DFT results

| Crystal | Symmetry | Method | Mean atomic volume [Å³/atom] | experiment |
|---|---|---|---|---|
| CaZnO2 | Pnma | MACE-MPA-0 (machine-learned potential) | 12.4 | - |
| PtCo3Ni | Cm | PBEsol | 11.6 | - |
| GaS | C2/m | MACE-MPA-0+D3(BJ) (machine-learned potential) | 22.1 | GaS (P63/mmc): volume 21.57 Å³/atom (diffraction) |
| RbCO | Fmmm | r2SCAN | 18.5 | - |